DFT results

hexagonal Ag3Ti [P6_3/mmc] (-1% biaxial strain in the (0001) plane) was studied in optB88-vdW, where its density of electronic states g(E) within roughly 0.2 eV on either side of the Fermi level equals 1.041 states/eV per atom, its spin polarisation near the Fermi level equals 26.98 % and its maximum site-projected spin moment equals 0.767 μ_B.
Within DFT-HSE06, tetragonal GaPd6Nb [P4/mmm] is found to have a density of electronic states g(E) within roughly 0.2 eV on either side of the Fermi level of 0.174 states/eV per atom.
Within DFT-PBEsol, rhombohedral Cd3Mg2Te5 [R-3m] is found to have a density of electronic states g(E) within roughly 0.2 eV on either side of the Fermi level of 0.323 states/eV per atom.
rhombohedral Al2CuNiPt2 [R3m] was studied in DFT-r2SCAN, where its density of electronic states g(E) within roughly 0.2 eV on either side of the Fermi level equals 0.466 states/eV per atom.
Within OFR2, cubic Ir4YCa [F-43m] is found to have a density of electronic states g(E) within roughly 0.2 eV on either side of the Fermi level of 0.882 states/eV per atom.
trigonal Ga3Pd2 [P-3m1] was studied in SG4, where its density of electronic states g(E) within roughly 0.2 eV on either side of the Fermi level equals 0.289 states/eV per atom.
tetragonal AlIn2 [I4/mcm] was studied in rMS-RPBEl, where its density of electronic states g(E) within roughly 0.2 eV on either side of the Fermi level equals 0.411 states/eV per atom.
Within AM05+SOC, tetragonal Au2Nb3 [I4/mmm] (+3% uniaxial strain along [100]) is found to have a density of electronic states g(E) within roughly 0.2 eV on either side of the Fermi level of 0.694 states/eV per atom.
Experiment gives unstrained CrB2 (hexagonal C32 (AlB2-type), P6/mmm) an ordered moment of 0.5 μB (single crystal, for Cr, neutron scattering). AlB2-type chromium diboride (+0.75% shear strain between [1-100] and [11-20]) was studied in HISS, where its density of electronic states g(E) within roughly 0.2 eV on either side of the Fermi level equals 0.161 states/eV per atom, its spin polarisation near the Fermi level equals 3.16 %, its maximum site-projected spin moment equals 2.559 μ_B, its energy relative to the unstrained structure equals 0.411 meV per atom and its shear stress equals 2.216 GPa.
Within PBEsol+SOC, La2AgIn3 [P3m1] is found to have a density of electronic states g(E) within roughly 0.2 eV on either side of the Fermi level of 0.272 states/eV per atom.
hexagonal PdYP [P6_3/mmc] (on the lattice of LaPdP) was studied in DFT-PBEsol, where its density of electronic states g(E) within roughly 0.2 eV on either side of the Fermi level equals 0.408 states/eV per atom.
Within DFT (LDA), orthorhombic Si4GeSn3 [Pmm2] (at 1 GPa) is found to have a density of electronic states g(E) within roughly 0.2 eV on either side of the Fermi level of 0.043 states/eV per atom.
Within SCAN, Bi3Sb2Te [P-3m1] is found to have a density of electronic states g(E) within roughly 0.2 eV on either side of the Fermi level of 0.562 states/eV per atom.
Within DFT (LDA), Pt3In [Cmmm] is found to have a density of electronic states g(E) within roughly 0.2 eV on either side of the Fermi level of 0.534 states/eV per atom and a Fermi velocity averaged over the Fermi surface of 4.368 10⁵ m/s.
hexagonal InNb4C2P [P-6m2] was studied in DFT-HSE06, where its density of electronic states g(E) within roughly 0.2 eV on either side of the Fermi level equals 0.369 states/eV per atom.
Within DFT-r2SCAN, cubic RhTi3 [Fm-3m] (remark: not the ground state) is found to have a density of electronic states g(E) within roughly 0.2 eV on either side of the Fermi level of 0.639 states/eV per atom, a Fermi velocity averaged over the Fermi surface of 2.294 10⁵ m/s, a spin polarisation near the Fermi level of -55.94 % and a maximum site-projected spin moment of 1.493 μ_B.